According to DFT (r2SCAN), ThCr2B6 (Immm) has a length of lattice vector a of 3.106 Å, a b of 6.554 Å, a c-axis lattice parameter of 8.341 Å, a theoretical density of 7.841 g/cc, an average nearest-neighbour interatomic distance of 1.956 Å and a shortest Th–neighbor distance in the first coordination shell of 2.821 Å. When ThCr2B6 (Immm) is measured, a = 3.158, b = 6.591, c = 8.364 Å (diffraction, on the paper's own axes).
According to WC, PbSrPt2O6 (P-6m2, #187) has a calculated min. direct gap of 1.432 eV.